Compound & Symmetry & Case & Functional & Average volume per atom [Å3/atom] & experimental value \\
\hline
LaNiIn3 & I-4m2 & - & rMS-RPBEl & 23.8 & - \\
boron trichloride & P6$_{3}$/m, no. 176 & external pressure of 3 GPa & PET-OMat-S+D3(BJ) (machine-learned potential) & 21.0 & BCl3 (P63/m) at ambient pressure: volume = 26.21 Å³/atom (diffraction) \\